First-principles data

| Formula | Symmetry | Functional | Remark | net magnetization [μ_B/atom] | expt. |
|---|---|---|---|---|---|
| Ir1 Na2 O3 | C2/m, monoclinic | optB86b-vdW | - | 0.17 | - |
| GdAlO₃ perovskite | Pnma, orthorhombic | HSEsol | in its own antiferromagnetic order | 0.00 | - |
| hexagonal Ce₂O₃ | - | r²SCAN+rVV10 | in its own antiferromagnetic order | 0.00 | - |
| Fe1 Ge2 | I4/mcm, tetragonal | B3LYP | in its own antiferromagnetic order | 0.00 | - |
| tetragonal CsO₂ | - | LAK | - | 0.33 | - |
| Na1 O4 V2 | C2/c, monoclinic | PBE+U | - | 0.43 | - |
| Heusler Ru₂MnGa | Fm3̄m, cubic | vdW-DF-cx | in its own antiferromagnetic order | 0.00 | - |
| AlB2-type CrB₂ | - | PBE | in its own antiferromagnetic order | 0.00 | - |
| rutile CoF₂ | - | r²SCAN+D4 | in its own antiferromagnetic order | 0.00 | - |
| manganocolumbite (MnNb₂O₆) | - | r²SCAN | in its own antiferromagnetic order | 0.00 | - |
| As2 Ba1 Mn2 | I4/mmm, tetragonal | RPBE | in its own antiferromagnetic order | 0.00 | - |
| MnGa4 | Im-3m | vdW-DF3-opt2 | in its own antiferromagnetic order | 0.00 | - |
| HoMnO3 | P63cm | MS2 | in its own antiferromagnetic order; 4f moments left out | 0.00 | - |
| cohenite (Fe₃C) | - | rVV10 | - | 1.34 | saturation moment per atom 1.2 μB (cementite, 291 K, average per Fe atom at 18 C) |
| fcc Pt | - | SCAN | - | 0.28 | - |
| Eu1 Ru4 Sb12 | Im3̄, cubic | LAK | - | 0.35 | saturation moment per atom 0.4294 μB (1.8 K, magnetisation) |